Calculated properties

Within PBEsol, CsO2I in C2/c is found to have a volume of 22.8 Å³/atom.

CsLuZnF6 in P312 was studied in optB88-vdW, where its volume equals 19.1 Å³/atom.

Within PBEsol, Ni2HfSi2 in I4/mmm (+0.75% [100] uniaxial strain) is found to have a volume of 13.3 Å³/atom.

Within r2SCAN+rVV10, W2NbS6 in Cm is found to have a volume of 18.4 Å³/atom.

Sn3Te4 in R-3m (biaxial ε_∥ = -0.75%, (0001) plane) was studied in LDA, where its volume equals 30.7 Å³/atom.

Within PBEsol, Zn2AgCu3Si2Se8 in C2 is found to have a volume of 21.5 Å³/atom.

Within PBEsol, In3BP2As2 in Cmm2 is found to have a volume of 22.5 Å³/atom.

Within rVV10, C2H6Cd in P2_1/c is found to have a volume of 10.3 Å³/atom. Measurements on it find a volume of 11.16 Å³/atom (150 K, diffraction).

Pd3BaO4 in Cmmm was studied in PBEsol, where its volume equals 15.7 Å³/atom.

CaLiCl3 in Cmc2_1 was studied in r2SCAN+D3(BJ), where its volume equals 21.9 Å³/atom.

Within GFN1-xTB (tight binding), Pb5CdSe6 in P-3m1 (at 2 GPa) is found to have a volume of 25.3 Å³/atom.

Ta2TiYO8 in I-4 was studied in r2SCAN, where its volume equals 11.4 Å³/atom.

Within GFN1-xTB (tight binding), fcc copper is found to have a volume of 14.0 Å³/atom. Measurements on Cu (Fm-3m) find a volume of 11.60 Å³/atom (diffraction).

Zn4SeSTe2 in Ama2 was studied in Stillinger-Weber (force field), where its volume equals 24.9 Å³/atom.

SbCl5 in P63/mmc (at 1.5 GPa) was studied in PET-OMAD-S+D3(BJ) (machine-learned potential), where its volume equals 26.5 Å³/atom. As measured, SbCl5 (P63/mmc) at ambient pressure has a volume of 32.43 Å³/atom (diffraction).

WAu3 in Pmmn was studied in HSE03, where its volume equals 16.8 Å³/atom.

Within SevenNet-0 (machine-learned potential), Si3GeC6 in Cm is found to have a volume of 9.7 Å³/atom.

CuPtBa2 in R3m was studied in optB88-vdW, where its volume equals 36.7 Å³/atom.

1T-tantalum(IV) selenide was studied in BEEF-vdW, where its volume equals 23.9 Å³/atom. As measured, TaSe2 (P63/mmc) has a volume of 21.58 Å³/atom (diffraction).

ScCuMg2Se4 in I-4 (6 GPa) was studied in PET-OMAD-S (machine-learned potential), where its volume equals 22.7 Å³/atom.

Within LDA, CuPd2Co2 in I4mm is found to have a volume of 12.0 Å³/atom.

Within PBEsol, K2BaPb2Te4 in C2/m is found to have a volume of 38.2 Å³/atom.

N in P63/mmc (+1% biaxial strain in the (0001) plane) was studied in PET-OMat-S+D3(BJ) (machine-learned potential), where its volume equals 21.8 Å³/atom.

Li2Ba2SbBi in P-6m2 was studied in PET-OMat-S (machine-learned potential), where its volume equals 33.2 Å³/atom.

Within HSE06, anti-rutile dititanium nitride (-3% [001] uniaxial strain) is found to have a volume of 11.9 Å³/atom. Experiment gives unstrained Ti2N (P42/mnm) a volume of 12.37 Å³/atom (diffraction).

Within PBEsol, Ni3S4 (trinickel tetrasulfide) in Fd-3m (4 GPa) is found to have a volume of 14.0 Å³/atom. In the lab, Ni3S4 (Fd-3m) at ambient pressure shows a volume of 16.05 Å³/atom (diffraction).

Within r2SCAN, La6SbBi5 in C2/m (+1.5% uniaxial strain along [100]) is found to have a volume of 36.8 Å³/atom.

hexagonal-diamond germanium in P6_3/mmc was studied in LDA, where its volume equals 22.3 Å³/atom. Measurements on Ge (Fd-3m) find a volume of 22.63 Å³/atom (298 K, diffraction).

Within HSE06+D3, C3H5N9 in P-1 (-3% biaxial strain in the (001) plane) is found to have a volume of 9.5 Å³/atom. Experimentally, unstrained C3H5N9 (P-1) has a volume of 9.92 Å³/atom (150 K, diffraction).

Pd2Zr2La in I4/mmm was studied in PBEsol, where its volume equals 22.8 Å³/atom.

NiBaSe2O8 in R-3 was studied in SevenNet-0 (machine-learned potential), where its volume equals 14.3 Å³/atom.

Within HSE06, Sc2Mg2O5 in P6_3/mmc (-1.5% [1-100] uniaxial strain) is found to have a volume of 12.2 Å³/atom.